Relaxed structures from a DFT study of S on O's site in PbZrO3 (Pbam)

They can include metastable forms and reference structures, such as a clean host or a free molecule. Learned potentials proposed many of the starting structures, and made any amorphous part.

A periodic cell (O47Pb16SZr16, charge +3, net moment 1 μB), relaxed in HSE06:
80
Lattice="-5.9157 0 8.2202 5.9157 0 8.2202 0 11.8259 0" pbc="T T T"
O -0.263 9.103 1.823
O 0.123 2.759 1.899
S 1.275 6.618 2.32
O -0.038 11.808 2.479
Pb -1.139 10.384 4.017
Pb 1.143 1.326 4.098
O -1.408 1.796 4.118
O 1.731 4.096 4.086
Pb -1.854 4.399 4.097
O -1.216 7.489 4.056
O 1.268 9.969 4.119
Pb 1.317 7.598 4.795
O -0.054 11.767 5.786
O 3.007 5.901 5.918
O 2.894 0.063 5.955
O -2.847 5.797 6.049
O -3.05 0.062 6.074
Zr -1.558 1.451 6.144
Zr 1.418 4.393 6.143
O 0.105 5.957 6.094
Zr -1.585 7.378 6.117
Zr -4.377 10.367 6.095
Zr 4.357 1.45 6.193
Zr 4.366 7.369 6.199
O 2.885 8.822 6.236
Zr 1.533 10.443 6.227
O 3.189 3.133 6.288
O -3.05 8.796 6.326
O 0.13 2.847 6.391
O -2.799 3.067 6.376
O 0.003 8.825 6.375
Pb -4.636 7.397 7.788
Pb -1.752 4.453 8.009
Pb -4.716 1.327 8.129
O -1.18 1.136 8.221
O 4.734 1.152 8.216
Pb 1.159 1.605 8.248
O -4.262 4.631 8.247
O 1.709 4.619 8.212
O -1.402 7.105 8.213
Pb -1.247 10.295 8.203
Pb 4.739 10.276 8.187
O -4.742 10.7 8.207
O 1.184 10.718 8.216
O 4.597 7.114 8.261
Pb 1.091 7.298 8.32
Pb 4.064 4.465 8.352
O -0.075 8.918 9.887
O -2.671 3.098 10.036
O -2.906 8.96 10.05
O 0.206 2.791 10.127
O 3.096 3.032 10.065
O 2.7 8.74 10.108
Zr -4.365 4.061 10.238
Zr -1.489 7.533 10.248
Zr -1.548 1.389 10.263
Zr 4.33 1.432 10.29
Zr 1.419 4.41 10.275
Zr 4.21 7.558 10.258
Zr -4.395 10.306 10.272
Zr 1.484 10.41 10.283
O -3.101 0.096 10.404
O 3.211 5.747 10.389
O 0.163 6.055 10.351
O 2.931 11.788 10.436
O -3.131 6.035 10.453
O -0.112 11.727 10.622
O -1.365 1.791 12.322
O 1.702 4.203 12.331
Pb 1.146 7.345 12.294
O -1.193 7.655 12.32
O 1.193 9.942 12.319
Pb 1.099 1.56 12.357
Pb -1.236 10.409 12.397
Pb -1.814 4.235 12.531
O -0.068 11.768 14.047
O 0.168 6.034 14.277
O 0.184 2.778 14.44
Zr 1.419 4.378 14.425
O -0.051 8.905 14.693

A periodic cell (O47Pb16SZr16, charge +1, net moment 1 μB), relaxed in HSE06:
80
Lattice="-5.9157 0 8.2202 5.9157 0 8.2202 0 11.8259 0" pbc="T T T"
O -0.343 9.128 1.843
O 0.275 2.781 1.857
O 0.028 0.011 2.427
S 0.132 6.061 2.58
Pb 1.982 7.43 4.013
Pb 1.155 1.41 4.112
O -1.316 1.778 4.114
O 1.815 3.952 4.127
Pb -1.854 4.399 4.086
O -1.831 7.877 4.121
O 1.313 9.936 4.107
Pb -1.168 10.415 4.09
O -2.985 5.92 5.815
O 2.919 5.964 5.751
O 0.002 11.809 5.78
O 2.936 0.008 6.039
O -0.021 5.9 6.04
Zr 4.365 1.458 6.144
Zr 1.436 4.435 6.115
Zr -1.448 7.395 6.114
Zr -4.364 10.356 6.14
O -2.953 11.822 6.062
Zr -1.532 1.447 6.161
Zr 1.522 10.363 6.163
O 0.186 2.839 6.388
O -2.766 3.077 6.384
O 3.205 3.133 6.426
O -3.171 8.728 6.419
O 2.765 8.74 6.384
O -0.183 8.974 6.41
Pb -4.729 1.453 8.14
Pb -1.663 4.396 8.073
Pb 1.645 7.413 8.06
Pb 4.717 10.381 8.133
O -1.125 1.122 8.208
O 4.75 1.177 8.222
Pb 1.211 1.561 8.201
Pb 4.152 4.382 8.249
O -4.086 4.732 8.231
O 1.799 4.732 8.193
O -1.78 7.096 8.199
O 4.09 7.083 8.224
Pb -4.164 7.399 8.227
Pb -1.217 10.262 8.188
O -4.751 10.631 8.217
O 1.127 10.696 8.204
O -2.611 3.03 9.925
O 2.585 8.773 9.912
O 0.262 2.782 10.068
O 3.212 3.133 10.095
O -3.243 8.635 10.117
O -0.27 9.053 10.067
Zr -1.388 7.346 10.229
Zr 4.185 7.645 10.25
Zr -1.491 1.371 10.264
Zr 4.4 1.467 10.283
Zr -4.195 4.185 10.261
Zr 1.43 4.462 10.264
O 0.045 5.934 10.343
Zr -4.413 10.344 10.267
Zr 1.484 10.441 10.263
O 2.973 0.005 10.375
O -2.956 11.781 10.388
O 0.005 0.004 10.666
O -2.82 5.833 10.679
O 2.931 5.945 10.665
Pb 1.119 1.569 12.345
O -1.327 1.81 12.325
O 1.567 4.12 12.339
O -1.626 7.733 12.328
O 1.328 10.012 12.32
Pb -1.119 10.288 12.346
Pb -1.703 4.457 12.435
Pb 1.724 7.338 12.439
O -0.007 11.821 14.094
O -0.034 5.89 14.302
Zr 1.42 4.434 14.416
Zr -1.423 7.391 14.433
O 0.204 2.802 14.579
O -0.196 8.997 14.562

A periodic cell (O47Pb16SZr16, charge -1, net moment 1 μB), relaxed in HSE06 with forces of up to 0.20 eV/Å left:
80
Lattice="-5.9157 0 8.2202 5.9157 0 8.2202 0 11.8259 0" pbc="T T T"
O -0.351 9.127 1.819
O 0.317 2.729 1.858
S 0.027 5.975 2.083
O -0.014 11.821 2.415
Pb -1.807 4.464 3.98
Pb 1.71 7.371 3.977
Pb 1.125 1.424 4.11
O -1.294 1.796 4.108
O 1.734 4.004 4.105
O -1.291 7.763 4.142
O 1.259 10.005 4.116
Pb -1.14 10.406 4.074
O 2.946 5.912 5.819
O -2.971 5.952 5.783
O -0.049 11.78 5.777
O -3 0.048 6.046
O 2.914 0.035 6.038
Zr 1.448 4.416 6.149
O -0.008 5.857 6.086
Zr -1.419 7.378 6.12
Zr -1.537 1.461 6.155
Zr 4.364 1.471 6.159
O -3.098 8.774 6.204
Zr -4.368 10.371 6.166
Zr 1.519 10.376 6.158
O 3.203 3.12 6.304
O 0.215 2.788 6.361
O -2.743 3.092 6.374
O 2.802 8.798 6.4
O -0.117 8.949 6.527
Pb 1.668 7.454 8.036
Pb -4.732 1.467 8.148
Pb -1.645 4.411 8.085
O -1.131 1.148 8.202
O 4.736 1.23 8.214
Pb 1.21 1.558 8.213
O 1.766 4.64 8.206
O -3.992 4.742 8.2
O -1.814 7.101 8.223
O 4.021 7.07 8.207
Pb -4.197 7.331 8.246
Pb -1.186 10.241 8.209
Pb 4.668 10.278 8.18
O -4.681 10.632 8.213
O 1.102 10.792 8.2
Pb 4.217 4.581 8.257
O 2.736 8.966 9.634
O -2.636 3.015 9.892
O -0.204 9.003 10.023
O 0.255 2.757 10.094
O -3.264 8.63 10.15
O 3.224 3.156 10.188
Zr -1.504 1.372 10.268
Zr 4.391 1.494 10.265
Zr -4.2 4.203 10.274
Zr 1.411 4.461 10.261
O 0.008 5.912 10.331
Zr -1.42 7.338 10.286
Zr -4.428 10.332 10.26
Zr 1.486 10.445 10.258
O 2.933 0.052 10.381
Zr 4.092 7.64 10.367
O -2.986 11.795 10.397
O 2.911 5.917 10.609
O -0.044 11.787 10.618
O -2.844 5.82 10.686
O -1.322 1.784 12.314
O 1.568 4.113 12.341
O -1.53 7.699 12.343
O 1.259 10.037 12.31
Pb 1.116 1.606 12.36
Pb 1.665 7.498 12.441
Pb -1.125 10.32 12.378
Pb -1.727 4.484 12.518
O -0.032 11.797 14.069
Zr 1.46 4.455 14.391
Zr -1.431 7.385 14.397
O 0.258 2.776 14.54
O -0.114 5.773 14.474
O -0.175 8.984 14.629

A periodic cell (O47Pb16SZr16, charge +1, net moment 1 μB), relaxed in HSE06:
80
Lattice="-5.9157 0 8.2202 5.9157 0 8.2202 0 11.8259 0" pbc="T T T"
O -0.244 9.019 1.841
O 0.369 2.672 1.855
O -0.049 11.797 2.434
S -0.177 5.718 2.622
Pb 1.187 1.411 4.092
O -1.315 1.9 4.106
O 1.838 3.936 4.124
Pb -1.968 4.303 4.086
Pb 1.845 7.39 4.093
O -1.821 7.878 4.128
O 1.327 10.05 4.115
Pb -1.159 10.424 4.133
O -0.012 0.008 5.778
O -2.934 5.874 5.765
O 2.971 5.913 5.808
O 0.011 5.91 6.044
O -2.938 11.821 6.033
O 2.951 0.007 6.061
Zr 4.37 1.471 6.146
Zr 1.455 4.428 6.119
Zr -1.435 7.381 6.116
Zr -4.36 10.362 6.146
Zr -1.513 1.454 6.175
Zr 1.536 10.373 6.163
O -2.739 3.104 6.336
O 0.19 2.846 6.399
O 3.174 3.093 6.429
O 2.769 8.75 6.399
O -0.182 8.98 6.393
O -3.18 8.713 6.458
Pb -4.71 1.438 8.141
Pb -1.626 4.434 8.062
Pb 1.676 7.434 8.105
Pb 4.738 10.357 8.146
O -1.134 1.144 8.207
O 4.759 1.201 8.221
Pb 1.229 1.566 8.189
Pb 4.169 4.429 8.24
O -4.094 4.705 8.227
O 1.782 4.712 8.203
O -1.791 7.071 8.198
O 4.099 7.083 8.233
Pb -1.202 10.244 8.209
O -4.746 10.664 8.222
O 1.126 10.719 8.207
Pb -4.141 7.457 8.252
O -2.556 3.091 9.946
O 2.669 8.846 9.891
O -0.215 8.999 10.042
O 0.29 2.755 10.081
O 3.257 3.199 10.129
O -3.18 8.719 10.069
Zr 1.403 4.483 10.234
Zr -1.483 1.393 10.267
Zr 4.416 1.476 10.264
Zr -4.186 4.182 10.252
O -0.092 5.839 10.34
Zr -1.431 7.364 10.271
Zr 4.204 7.639 10.266
Zr -4.399 10.359 10.29
Zr 1.492 10.453 10.269
O -3.002 0.029 10.376
O 2.932 0.072 10.392
O 2.763 6.056 10.636
O -2.969 5.9 10.664
O -0.031 11.799 10.675
Pb 1.13 1.535 12.338
O -1.337 1.819 12.325
O 1.637 4.101 12.327
O -1.58 7.699 12.337
O 1.339 10.011 12.325
Pb -1.719 4.474 12.42
Pb 1.715 7.33 12.429
Pb -1.117 10.284 12.375
O -0.003 11.813 14.072
O 0.018 5.918 14.306
Zr 1.419 4.438 14.437
Zr -1.424 7.386 14.411
O 0.203 2.821 14.558
O -0.194 9.01 14.59

A periodic cell (O47Pb16SZr16, charge +6), relaxed in DD-RSH-CAM with forces of up to 0.16 eV/Å left:
80
Lattice="-5.9157 0 8.2202 5.9157 0 8.2202 0 11.8259 0" pbc="T T T"
O 0.06 2.813 1.969
O -0.269 9.045 2.103
Zr 1.418 10.447 2.068
S 1.564 7.175 2.369
O 0.037 11.809 2.486
Pb -1.871 4.247 4.034
Pb -1.273 10.44 3.961
O -1.355 1.732 4.136
O 1.596 4.291 4.056
O -1.718 7.406 4.08
O 1.602 9.982 4.128
Pb 1.034 1.51 4.265
Pb 1.857 7.868 4.762
O -0.065 11.734 5.785
O 2.617 6.23 6.026
O 2.878 0.116 6.12
O 3.21 3.203 6.133
Zr 1.375 4.451 6.097
Zr -1.399 7.353 6.115
O 0.231 8.58 6.056
Zr -4.358 10.403 6.125
O -3.024 0.057 6.158
Zr -1.571 1.456 6.177
Zr 4.355 1.472 6.168
O -0.232 5.686 6.218
O -3.031 5.91 6.237
O -3.104 8.711 6.17
Zr 1.514 10.539 6.229
O 0.212 2.757 6.303
O -2.737 3.121 6.302
O 2.898 8.881 6.369
Pb -4.204 7.354 7.662
Pb -1.718 4.563 7.857
Pb 4.779 10.322 7.928
Pb -4.782 1.418 7.958
Pb 1.755 7.466 8.092
O -1.141 1.141 8.224
O 4.698 1.259 8.221
O 1.713 4.431 8.192
O 4.228 7.211 8.209
O -1.703 7.313 8.241
O 1.135 10.449 8.229
O -4.691 10.472 8.237
Pb 1.191 1.771 8.259
O -4.332 4.51 8.252
Pb 4.051 4.412 8.412
Pb -1.271 10.466 8.357
O -3.545 8.392 10.144
O 0.209 2.794 10.178
O -2.769 2.942 10.24
O 3.084 2.99 10.179
Zr -4.357 4.013 10.209
Zr -1.291 7.377 10.247
Zr 4.259 7.577 10.242
O 2.632 8.652 10.211
O -0.359 9.09 10.236
O -2.761 11.543 10.248
Zr -1.496 1.358 10.259
Zr 4.358 1.436 10.254
Zr 1.405 4.489 10.274
O 3.165 5.719 10.288
O 0.068 5.996 10.344
Zr 1.521 10.444 10.269
O -3.312 6.076 10.426
O 3.072 11.675 10.461
O 0.035 11.803 10.555
Pb 1.154 1.663 12.216
O -1.283 1.727 12.328
O 1.676 4.181 12.324
O -1.822 7.661 12.307
O 1.326 10.033 12.327
Pb -1.174 10.298 12.256
Pb -1.802 4.122 12.435
Pb 1.781 7.617 12.363
O -0.061 5.83 14.277
O -0.084 11.702 14.338
O 0.237 2.704 14.446
Zr 1.372 4.387 14.402
Zr -1.356 7.329 14.383
O -0.054 8.84 14.527

A periodic cell (O47Pb16SZr16, charge +5, net moment 1 μB), relaxed in DD-RSH-CAM with forces of up to 0.12 eV/Å left:
80
Lattice="-5.9157 0 8.2202 5.9157 0 8.2202 0 11.8259 0" pbc="T T T"
O -0.184 8.985 1.909
O 0.036 2.892 1.985
Zr 1.37 10.476 2.095
O 0.018 0.07 2.373
Pb -1.807 4.176 3.954
O 1.652 4.399 4.044
O -1.387 1.778 4.139
O -1.608 7.444 4.107
O 1.291 10.087 4.133
Pb 1.03 1.423 4.274
Pb -1.132 10.29 4.325
Pb 1.456 7.57 4.802
O -0.033 11.823 5.816
O 2.877 0.061 6.055
O 3.14 3.123 6.104
Zr 1.413 4.404 6.109
O -3.179 8.693 6.124
O -0.169 8.969 6.145
Zr -4.399 10.427 6.142
O -2.937 11.782 6.105
Zr -1.587 1.433 6.196
Zr 4.33 1.411 6.152
O 0.051 5.959 6.194
O 2.868 6.008 6.179
Zr -1.467 7.314 6.2
Zr 1.552 10.438 6.221
O 0.151 2.827 6.282
O -2.941 5.878 6.341
O 2.767 8.769 6.264
O -2.809 3.078 6.374
Pb -4.467 7.332 7.524
Pb -1.84 4.412 7.943
Pb -4.876 1.398 7.966
Pb 4.771 10.046 8.104
O -1.179 1.3 8.234
O 4.648 1.379 8.214
Pb 1.123 1.697 8.249
O 1.724 4.403 8.204
Pb 1.861 7.153 8.179
O 4.287 7.427 8.212
Pb -1.219 10.039 8.182
O 1.117 10.489 8.229
O -4.736 10.55 8.219
Pb 4.088 4.295 8.344
O -4.286 4.537 8.283
O -1.546 7.551 8.265
Zr -1.556 1.286 10.242
O 0.245 2.784 10.219
O -2.739 2.978 10.223
O 3.161 3.079 10.215
Zr -4.344 4.025 10.243
O 3.2 5.79 10.167
O -3.388 8.481 10.222
O -0.305 9.115 10.238
Zr 1.5 10.451 10.247
Zr 4.339 1.387 10.271
Zr 1.446 4.411 10.292
O 0.186 5.991 10.275
O -3.141 6.115 10.304
S -4.205 7.207 10.281
Zr -1.188 7.352 10.274
Zr 4.262 7.585 10.292
O 2.664 8.703 10.268
O 2.887 0.022 10.382
O -2.853 11.592 10.357
O 0.014 0.008 10.653
Pb 1.094 1.509 12.191
Pb -1.188 10.226 12.235
O -1.327 1.747 12.315
O 1.762 4.274 12.344
O -1.557 7.6 12.287
Pb 1.736 7.679 12.334
O 1.254 10.025 12.333
Pb -1.772 4.064 12.448
O 0.021 0.045 14.245
Zr -1.468 7.317 14.291
Zr 1.389 4.365 14.371
O 0.104 5.998 14.367
O 0.118 2.849 14.458
O -0.114 8.906 14.567

A periodic cell (O47Pb16SZr16, charge +4), relaxed in DD-RSH-CAM with forces of up to 0.11 eV/Å left:
80
Lattice="-5.9157 0 8.2202 5.9157 0 8.2202 0 11.8259 0" pbc="T T T"
O -0.287 9.128 1.797
O 0.142 2.77 1.952
O -0.014 11.805 2.474
S 1.303 6.685 2.626
Pb -1.86 4.431 4.047
O -1.185 7.465 4.042
Pb -1.118 10.357 3.993
Pb 1.08 1.382 4.067
O -1.378 1.752 4.125
O 1.759 4.051 4.089
O 1.233 9.857 4.093
Pb 1.282 7.616 4.933
O 2.961 5.949 5.792
O -0.02 11.767 5.792
O 2.946 -0.001 5.985
O 0.215 6.038 6.037
O -3.034 0.041 6.115
Zr -1.573 1.446 6.142
Zr 1.442 4.38 6.128
O -2.771 5.729 6.076
Zr 4.389 7.343 6.146
Zr -1.632 7.398 6.134
O 2.773 8.702 6.062
Zr -4.371 10.366 6.106
Zr 4.355 1.438 6.199
Zr 1.503 10.476 6.217
O 3.199 3.135 6.252
O -3.124 8.73 6.271
O 0.028 8.766 6.256
O 0.102 2.898 6.393
O -2.84 3.022 6.404
Pb -4.745 7.412 7.86
Pb -1.773 4.422 7.958
Pb -4.714 1.306 8.12
O -1.168 1.169 8.219
O 4.743 1.189 8.218
O 1.732 4.575 8.203
O -1.358 7.133 8.19
O 4.587 7.152 8.235
Pb 4.753 10.286 8.176
O 1.208 10.607 8.201
O -4.763 10.672 8.204
Pb 1.117 1.66 8.256
O -4.286 4.661 8.265
Pb 4.053 4.455 8.41
Pb 1.065 7.299 8.377
Pb -1.229 10.421 8.407
O -0.047 8.883 9.949
O -2.703 3.086 10.043
O -2.886 8.971 10.048
O 0.212 2.794 10.137
O 3.116 3.043 10.101
Zr -4.357 4.082 10.245
Zr -1.499 7.538 10.238
O 2.705 8.734 10.192
O -3.079 0.066 10.321
Zr -1.561 1.407 10.273
Zr 4.333 1.429 10.286
Zr 1.41 4.419 10.28
O 0.188 6.058 10.304
Zr 4.224 7.572 10.258
Zr -4.395 10.291 10.272
Zr 1.516 10.416 10.279
O 3.235 5.743 10.356
O 2.95 11.789 10.393
O -3.168 6.086 10.504
O -0.177 11.646 10.473
O -1.343 1.72 12.313
O 1.716 4.223 12.332
Pb 1.155 7.434 12.257
O -1.167 7.631 12.294
O 1.181 9.996 12.319
Pb 1.084 1.619 12.422
Pb -1.203 10.438 12.401
Pb -1.83 4.218 12.535
O -0.042 11.787 14.085
O 0.178 6.052 14.308
O 0.186 2.797 14.376
Zr 1.416 4.398 14.429
O -0.092 8.909 14.66

A periodic cell (O47Pb16SZr16, charge +3, net moment 1 μB), relaxed in DD-RSH-CAM with forces of up to 0.19 eV/Å left:
80
Lattice="-5.9157 0 8.2202 5.9157 0 8.2202 0 11.8259 0" pbc="T T T"
O 0.138 2.749 1.942
O -0.305 9.148 1.876
S 1.237 6.58 2.266
O -0.025 0.003 2.474
Pb -1.87 4.278 4.02
Pb -1.114 10.358 3.972
Pb 1.092 1.326 4.106
O -1.375 1.771 4.123
O 1.732 4.149 4.092
O -1.233 7.477 4.053
O 1.263 10.01 4.114
Pb 1.315 7.622 4.774
O -0.014 11.802 5.819
O 2.937 0.019 5.982
O 3.037 5.863 5.986
O -3.026 0.043 6.128
Zr -1.561 1.435 6.15
Zr 1.414 4.406 6.138
O 0.134 5.988 6.133
Zr -1.586 7.378 6.096
Zr -4.362 10.372 6.096
Zr 4.346 1.444 6.196
O 3.168 3.098 6.229
O -2.847 5.805 6.178
Zr 4.347 7.366 6.199
O 2.878 8.807 6.182
Zr 1.537 10.443 6.22
O -2.789 3.065 6.319
O -3.073 8.766 6.304
O 0.006 8.825 6.303
O 0.121 2.868 6.388
Pb -4.625 7.401 7.729
Pb -1.799 4.467 7.938
Pb -4.743 1.322 8.099
O -1.166 1.178 8.224
O 4.737 1.188 8.217
Pb 1.125 1.666 8.226
O -4.246 4.506 8.239
O 1.713 4.532 8.222
O -1.348 7.206 8.21
Pb 4.77 10.246 8.176
Pb -1.196 10.289 8.228
O 1.173 10.638 8.216
O -4.756 10.675 8.209
O 4.58 7.193 8.259
Pb 1.031 7.283 8.317
Pb 4.032 4.524 8.381
O -0.094 8.932 9.963
O -2.663 3.076 10.121
O -2.946 8.927 10.092
O 0.235 2.781 10.159
O 3.143 3.072 10.168
Zr -4.35 4.032 10.238
O 2.687 8.748 10.188
Zr -1.553 1.382 10.26
Zr 4.34 1.425 10.272
Zr 1.394 4.432 10.283
O 3.189 5.759 10.322
O 0.171 6.066 10.319
Zr -1.512 7.542 10.261
Zr 4.189 7.564 10.262
Zr -4.387 10.317 10.269
Zr 1.494 10.425 10.278
O -3.067 0.062 10.367
O -3.171 6.061 10.381
O 2.952 11.785 10.405
O -0.099 11.73 10.599
Pb 1.066 1.59 12.338
O -1.332 1.732 12.326
O 1.706 4.246 12.329
Pb 1.123 7.416 12.27
O -1.191 7.612 12.319
O 1.195 9.979 12.327
Pb -1.198 10.441 12.405
Pb -1.839 4.209 12.554
O -0.045 11.772 14.091
O 0.188 6.046 14.319
O 0.181 2.782 14.406
Zr 1.407 4.383 14.412
O -0.028 8.884 14.672

A periodic cell (O47Pb16SZr16, charge +2), relaxed in DD-RSH-CAM with forces of up to 0.13 eV/Å left:
80
Lattice="-5.9157 0 8.2202 5.9157 0 8.2202 0 11.8259 0" pbc="T T T"
O 0.314 2.581 1.893
O -0.244 9.049 1.929
S 0.158 5.899 2.389
O -0.012 11.753 2.456
Pb -1.096 10.385 4.045
O -1.288 1.753 4.111
O 1.861 4.07 4.102
Pb -1.883 4.225 4.088
O -1.816 7.663 4.142
O 1.353 10.055 4.117
Pb 1.116 1.381 4.155
Pb 1.822 7.661 4.252
O -0.026 11.776 5.814
O 2.97 0.014 6.021
O -2.991 5.91 6.016
Zr 1.456 4.446 6.1
Zr -4.325 10.409 6.145
O -2.934 0.013 6.154
Zr -1.505 1.462 6.163
Zr 4.382 1.457 6.187
O -2.714 3.099 6.216
O -0.056 5.845 6.157
O 2.851 6.013 6.156
Zr -1.426 7.343 6.155
Zr 1.552 10.441 6.189
O 0.215 2.814 6.297
O 3.222 3.118 6.273
O -3.175 8.714 6.302
O 2.758 8.782 6.273
O -0.145 8.918 6.408
Pb -1.654 4.47 7.941
Pb 1.776 7.454 7.946
Pb -4.753 1.44 8.001
Pb 4.789 10.175 8.114
Pb -1.119 10.308 8.117
O 4.754 1.217 8.211
O -1.119 1.278 8.219
Pb 1.234 1.789 8.24
O -4.08 4.405 8.216
O 1.676 4.386 8.219
O 4.189 7.42 8.181
O -4.731 10.527 8.211
O 1.171 10.647 8.212
O -1.841 7.1 8.274
Pb -4.142 7.485 8.27
Pb 4.052 4.471 8.42
O -3.146 8.733 10.099
O 2.662 8.819 10.054
O -0.185 9.043 10.055
Zr -1.482 1.374 10.244
O 0.343 2.767 10.205
O 3.248 3.077 10.181
O -2.449 3.179 10.166
Zr -4.248 3.968 10.217
O -2.994 0.056 10.327
Zr 4.411 1.407 10.257
Zr 1.359 4.572 10.28
O 3.06 5.841 10.264
O -0.123 5.895 10.288
Zr -1.335 7.54 10.26
Zr 4.21 7.641 10.264
Zr -4.357 10.38 10.268
Zr 1.517 10.463 10.274
O 2.967 0.006 10.408
O -4.119 6.112 10.38
O -0.016 11.823 10.653
Pb 1.162 1.663 12.199
O -1.291 1.794 12.337
O 1.647 4.218 12.314
O -1.746 7.513 12.278
O 1.333 10.053 12.339
Pb -1.711 4.136 12.504
Pb -1.064 10.383 12.492
Pb 1.772 7.533 12.655
O -0.016 11.774 14.147
O 0.003 5.89 14.336
Zr 1.422 4.448 14.419
Zr -1.397 7.31 14.365
O -0.191 8.976 14.43
O 0.225 2.782 14.493

A periodic cell (O47Pb16SZr16, charge +1, net moment 1 μB), relaxed in DD-RSH-CAM:
80
Lattice="-5.9157 0 8.2202 5.9157 0 8.2202 0 11.8259 0" pbc="T T T"
O 0.295 2.788 1.891
O -0.366 9.126 1.881
O 0.027 0.012 2.393
S 0.136 6.062 2.621
Pb 1.985 7.504 3.994
Pb 1.113 1.468 4.114
O -1.293 1.768 4.112
O 1.828 3.967 4.134
Pb -1.875 4.354 4.064
O -1.841 7.856 4.134
O 1.288 9.959 4.104
Pb -1.131 10.352 4.086
O 2.935 5.944 5.795
O 0.002 11.811 5.816
O -2.983 5.921 5.855
O 2.936 0.006 6.052
Zr 4.361 1.427 6.14
Zr 1.429 4.458 6.121
O -0.02 5.899 6.078
Zr -1.437 7.37 6.123
Zr -4.364 10.389 6.141
O -2.949 11.816 6.078
Zr -1.537 1.419 6.157
Zr 1.525 10.393 6.157
O 2.734 8.733 6.332
O 0.198 2.843 6.36
O -2.748 3.071 6.358
O 3.225 3.126 6.39
O -3.214 8.712 6.371
O -0.198 8.97 6.377
Pb 1.678 7.495 8.04
Pb -4.781 1.525 8.113
Pb -1.698 4.303 8.056
Pb 4.767 10.313 8.111
O -1.138 1.226 8.206
O 4.735 1.278 8.222
Pb 1.167 1.64 8.212
Pb 4.117 4.301 8.243
O -4.085 4.638 8.222
O 1.796 4.636 8.194
O -1.781 7.204 8.203
O 4.085 7.191 8.214
Pb -4.127 7.474 8.23
Pb -1.171 10.191 8.2
O -4.736 10.523 8.219
O 1.144 10.585 8.199
O -2.605 3.028 9.982
O 2.571 8.761 9.983
O 0.281 2.79 10.106
O 3.221 3.118 10.121
O -0.289 9.053 10.106
Zr -1.38 7.309 10.232
Zr 4.174 7.63 10.248
O -3.262 8.645 10.16
Zr -1.505 1.35 10.262
Zr 4.401 1.441 10.28
Zr -4.184 4.196 10.256
Zr 1.433 4.498 10.264
O 0.059 5.945 10.323
Zr -4.414 10.376 10.263
Zr 1.498 10.458 10.26
O 2.98 0.002 10.361
O -2.955 11.777 10.372
O 0.007 0.003 10.586
O -2.817 5.835 10.636
O 2.961 5.921 10.617
Pb 1.088 1.647 12.306
O -1.299 1.77 12.326
O 1.599 4.126 12.335
O -1.651 7.723 12.324
O 1.3 10.05 12.324
Pb -1.087 10.22 12.309
Pb -1.753 4.412 12.467
Pb 1.761 7.418 12.497
O -0.009 11.817 14.194
O -0.021 5.9 14.311
Zr 1.42 4.458 14.407
Zr -1.425 7.364 14.424
O 0.218 2.812 14.546
O -0.215 8.989 14.526

A periodic cell (O47Pb16SZr16), relaxed in DD-RSH-CAM with forces of up to 0.12 eV/Å left:
80
Lattice="-5.9157 0 8.2202 5.9157 0 8.2202 0 11.8259 0" pbc="T T T"
O 0.325 2.708 1.937
O -0.32 9.112 1.942
S 0.002 5.911 2.17
O 0.001 11.824 2.408
Pb -1.786 4.472 3.926
Pb 1.785 7.346 3.925
Pb 1.095 1.411 4.105
O -1.279 1.747 4.124
O 1.765 4.04 4.127
O -1.762 7.783 4.128
O 1.283 10.075 4.124
Pb -1.092 10.409 4.1
O 0.003 -0.001 5.849
O -2.99 5.94 5.859
O 2.996 5.879 5.857
O 0.003 5.912 6.037
O 2.95 0.002 6.128
Zr 4.346 1.459 6.132
Zr 1.424 4.441 6.134
Zr -1.418 7.38 6.135
Zr -4.342 10.366 6.134
O -2.945 11.818 6.127
Zr -1.543 1.451 6.151
Zr 1.545 10.371 6.151
O 3.161 3.092 6.335
O -3.162 8.726 6.333
O 0.178 2.846 6.382
O -2.79 3.045 6.39
O 2.793 8.777 6.393
O -0.175 8.976 6.383
Pb -4.782 1.434 7.969
Pb 4.784 10.394 7.963
Pb -1.709 4.309 8.071
Pb 1.711 7.516 8.073
O -1.139 1.231 8.214
O 4.687 1.359 8.236
Pb 1.16 1.578 8.194
Pb 4.15 4.398 8.199
O 1.786 4.64 8.215
O -4.021 4.651 8.226
O -1.783 7.184 8.215
O 4.024 7.169 8.227
Pb -4.147 7.429 8.199
Pb -1.157 10.243 8.197
O -4.682 10.46 8.236
O 1.143 10.592 8.214
O -2.563 3.046 9.993
O 2.568 8.779 9.992
O 0.33 2.756 10.169
O 3.275 3.204 10.199
O -3.271 8.618 10.198
O -0.325 9.067 10.168
Zr -1.528 1.325 10.272
Zr 4.425 1.484 10.266
Zr -4.211 4.142 10.265
Zr 1.429 4.517 10.259
O -0.001 5.91 10.308
Zr -1.426 7.309 10.26
Zr 4.214 7.679 10.265
Zr -4.421 10.338 10.265
Zr 1.53 10.497 10.272
O 2.957 0.064 10.37
O -2.955 11.759 10.367
O 0.002 -0.001 10.501
O -2.848 5.837 10.709
O 2.85 5.986 10.706
Pb 1.114 1.738 12.186
Pb -1.108 10.084 12.194
O -1.268 1.703 12.327
O 1.552 4.138 12.346
O -1.546 7.686 12.346
O 1.271 10.119 12.327
Pb -1.776 4.477 12.48
Pb 1.78 7.349 12.488
Zr 1.443 4.455 14.407
O 0.002 5.912 14.378
Zr -1.441 7.367 14.407
O 0 11.821 14.453
O 0.188 2.84 14.558
O -0.187 8.983 14.554
